Simulation summary

crystal; symmetry; method; result; lab value
GeO2N; Pm, monoclinic; HSE; "calculated smallest direct gap 5.47 eV; calculated SOC-corrected band gap 5.47 eV"; -
Cr2EuNaO8; I-4m2, tetragonal; HSE; calculated smallest direct gap 3.17 eV; -
C4H32Ca3O26P2; P-1, triclinic; HSE; "calculated smallest direct gap 6.78 eV; calculated SOC-corrected band gap 6.72 eV"; -
K4BaNp3O12; Im-3m; HSE; calculated smallest direct gap 3.57 eV; -
BiPdTeO6; P-31c; HSE; calculated smallest direct gap 1.91 eV; -
ZnRbIBr2; P21/m, monoclinic; r2SCAN+rVV10; "calculated smallest direct gap 4.03 eV; calculated SOC-corrected band gap 3.83 eV"; -
NH5GaBP2O9; P21/c, monoclinic; HSE; "calculated smallest direct gap 6.93 eV; calculated SOC-corrected band gap 6.93 eV"; -
chalcopyrite silver aluminium selenide; I-42d, tetragonal; HSE; "calculated smallest direct gap 2.31 eV; calculated SOC-corrected band gap 2.27 eV"; band gap 2.7 eV (powder, diffuse reflectance), band gap 2.55 eV (chalcopyrite)